C12H12Cu2N2O10 (P-1): calculated and measured properties

Volume
- calculated, r2SCAN+rVV10: 8.78 Å³/atom
- experiment: 9.45 Å³/atom (293 K, diffraction)